KMgYN2 in P-4m2, at 3 GPa; PBE; volume: 20.5 Å³ per atom
CdMg2Bi2 in P-3m1; PET-OMat-S (machine-learned potential); volume: 29.7 Å³ per atom
anti-Ruddlesden-Popper Sr₄Sb₂O in I4/mmm, no. 139; PBEsol; volume: 29.8 Å³ per atom
NbSSe in P63mc; PBE+D3(BJ); volume: 20.1 Å³ per atom
Hf₂CN in R3̄m, no. 166, +2% uniaxial strain along [0001]; CHGNet 0.3.0 (machine-learned potential); volume: 12.2 Å³ per atom
FeCs₂S₂ in Ibam, no. 72; PET-OMat-S (machine-learned potential); volume: 32.9 Å³ per atom
AgInTe2 in P4/mmm; r2SCAN+D4; volume: 26.9 Å³ per atom [observed: AgInTe2 (I-42d): volume = 33.02 Å³/atom (diffraction)]
MnAg in Pm-3m; RPBE (remark: not the ground state); volume: 17.5 Å³ per atom
SnPSe₃ in P2₁/c, no. 14, -1% uniaxial strain along [100]; PET-MAD-S 1.6 (machine-learned potential); volume: 26.6 Å³ per atom [observed: unstrained SnPSe3 (P21/c): volume = 25.23 Å³/atom (diffraction)]
Si₇C in P4̄3m, no. 215; GFN1-xTB (tight binding); volume: 18.9 Å³ per atom
ordered Sn₀.₂₅Ge₀.₇₅ in P3m1, no. 156; PBE; volume: 26.9 Å³ per atom
ordered KI₀.₅Br₀.₅ in P4/mmm, no. 123; r2SCAN+D4; volume: 35.0 Å³ per atom